Calculated properties

formula  space group  case  method  remark  result  experiment
Hg2TeS  P4/mmm  at 1 GPa  PBEsol  -  near-Fermi-level density of states (DOS, window half-width ≈ 0.2 eV) 0.449 states/eV per atom; average Fermi velocity 7.058 10⁵ m/s  -
CoPt  Pm3̄m  -  PBEsol  -  near-Fermi-level density of states (DOS, window half-width ≈ 0.2 eV) 1.680 states/eV per atom; spin polarisation near the Fermi level -82.15 %; largest local magnetic moment (spin contribution) 1.920 μ_B  CoPt (P4/mmm): ordered moment = 1.7 μB (for Co, on a powder)
fluorite-type PtAl2  Fm-3m  -  PBEsol  -  near-Fermi-level density of states (DOS, window half-width ≈ 0.2 eV) 0.393 states/eV per atom; average Fermi velocity 9.889 10⁵ m/s  -
rhombohedral BaO₃Ti  R3m  +1% biaxial strain in the (0001) plane  rigid-ion Morse (force field)  doubtful  strain-induced change in total energy 2.937 meV atom⁻¹; average in-plane stress (tensile positive) 3.609 GPa  -